Simulation summary

PBEsol gives the PtPd3Ni2Si3(010) surface in Amm2, orthorhombic (5.3 Å film) a work function of 4.74 eV.
r²SCAN gives a (110) film of CuSn4 (about 8 Å thick) a work function of 4.17 eV.
LDA gives an ultrathin sheet of Sn3S2Se3Te in Cm, monoclinic (2 layers) (remark: doubtful) a work function of 5.62 eV.
PBEsol predicts that the (11-20) facet of merenskyite (PdTe2) (4.0 Å film) has a work function of 4.25 eV.
PBEsol predicts that the ZrNiGe2(100) surface in Pmn21, orthorhombic (3.9 Å film) has a work function of 4.47 eV.
LDA gives the ordered W0.5Mo0.5N(11-20) surface in P63/mmc, hexagonal (5.6 Å film) a work function of 4.57 eV.
HSE03 gives the ordered Ta0.5Nb0.5P(100) surface in Imm2, orthorhombic (8.3 Å film) a work function of 4.81 eV.
PBEsol gives the Co4Pd3(100) surface in C2/m, monoclinic (10.4 Å film) a work function of 4.74 eV.
optB88-vdW gives the Ir2GaPb(11-20) surface in P-6m2, hexagonal (7.9 Å film) a work function of 4.78 eV.
PBEsol predicts that the EuS(001) surface in Fm-3m, cubic (11.4 Å film) has a work function of 2.60 eV. Experimentally, EuS (cubic, Fm-3m) has a work function of 3.3 eV.
r²SCAN gives the B1 YN(110) surface (5.1 Å film) a work function of 2.74 eV.
PBEsol gives the ordered Hf0.5Zr0.5(10-10) surface in R-3m, rhombohedral (3.6 Å film) a work function of 3.92 eV.
PBEsol predicts that the Se_Sb⁰ defect (site 1 of 3) in a sheet of ScSb3Se2Te4 (20-atom cell) (remark: doubtful) has a work function of 5.00 eV.
PBEsol predicts that the NiAs-type NiBi(10-10) surface (10.7 Å film) has a work function of 4.19 eV.
PBE predicts that a (010) film of NiSi (about 10 Å thick, with Pt for the outermost Ni) has a work function of 4.97 eV.
PBE gives the delafossite PdCoO2(10-10) surface (4.1 Å film) a work function of 5.75 eV. In the lab, PdCoO2 (R-3m) shows a work function of 7.8 eV (single crystal, (0001) face, scanning tunnelling microscopy).
PBE+D3(BJ) gives a sheet of BVCGe in R3m (2 layers) (remark: doubtful) a work function of 6.15 eV.
PBE gives an ultrathin sheet of Pd5AlI2 in I4/mmm, tetragonal (2 layers) a work function of 4.37 eV.
PBEsol predicts that the CoNiB2(010) surface in Amm2, orthorhombic (7.2 Å film) has a work function of 5.10 eV.
PBEsol predicts that the (110) surface of TiWNi2 in P4/mmm (3.7 Å film) has a work function of 4.15 eV.
PBE predicts that an ultrathin sheet of SnGeTeSe3 (remark: doubtful) has a work function of 5.29 eV.
PBE gives the ordered RuGa0.5Al0.5(110) surface in P4/mmm, tetragonal (4.2 Å film) a work function of 4.43 eV.
PBE gives the PtCu2(11-20) surface in P-3m1, trigonal (6.7 Å film) a work function of 4.71 eV.
PBEsol predicts that a (100)-oriented film of TiSe (about 10 Å thick) has a work function of 4.73 eV.